Calculations on monoclinic Cu2MgSiSe2Te2 (C2) with DFT (r2SCAN) yield a hole effective mass m_h* harmonically averaged over directions of 0.372 mₑ.

Calculations on cubic Ca2AgSn (Fm-3m) with DFT (r2SCAN) (remark: without LO-TO splitting) yield a highest phonon wavenumber at q = 0 (without LO–TO splitting) of 188 cm^-1.

With BEEF-vdW, we obtain for tetragonal HfNb3N4 (I4/mmm) a N(E) within ~0.2 eV of E_F of 0.493 states/eV per atom.

Calculations on cubic ordered Sc0.25In0.75N (P-43m) with DFT-PBEsol yield a ΔE_f of -0.41 eV/atom.

Calculations on RhAl2In (I-4m2) with SCAN yield a N(E) within ~0.2 eV of E_F of 0.538 states/eV per atom and a mean Fermi velocity ⟨v_F⟩ of 4.039 10⁵ m/s.

Calculations on cubic WNi3 (Pm-3n) with EAM (force field) yield a lowest zone-center optical phonon frequency (negative if imaginary) of 63.76 cm^-1.

With hybrid DFT (HSE06), we obtain for tetragonal Au4In3 (I4/mmm) a ΔE_f of -0.16 eV/atom.

Calculations on rhombohedral CNH6F (R3m) (+0.5% biaxial strain in the (0001) plane) with r2SCAN+D3(BJ) (remark: without LO-TO splitting) yield a highest phonon wavenumber at q = 0 (without LO–TO splitting) of 3137 cm^-1.

With DFT-PBEsol, we obtain for tetragonal ZrAlC2 (P4/mmm) a ΔE_f of -0.01 eV/atom.

With DFT (LDA), we obtain for hexagonal SrO (P6_3/mmc) (started as wurtzite) (remark: without LO-TO splitting) a highest phonon wavenumber at q = 0 (without LO–TO splitting) of 338 cm^-1. Measurements on SrO (Fm-3m) find a highest zone-centre phonon of 224 cm⁻¹.

With DFT-PBEsol, we obtain for tetragonal RuO2 (P4_2/mnm) (+3% biaxial strain in the (110) plane, other dimensions held) a N(E) within ~0.2 eV of E_F of 0.634 states/eV per atom, an energy relative to the unstrained structure of 40.61 meV per atom and a direction-averaged in-plane stress σ_ip (positive for tension) of 19.45 GPa.

With rVV10, we obtain for Y4O4IBr3 (Cm) a hole effective mass m_h* harmonically averaged over directions of 0.773 mₑ, a Hill shear modulus of 19.37 GPa, a Young's modulus (Voigt–Reuss–Hill average) of 50.17 GPa, a highest phonon frequency at q = 0 for the cell used in the calculation of 500.1 cm^-1, an energy relative to the composition-weighted average of YOBr and YOI in their R-3m forms of 0.580 meV per atom and a ν (Hill average) of 0.295.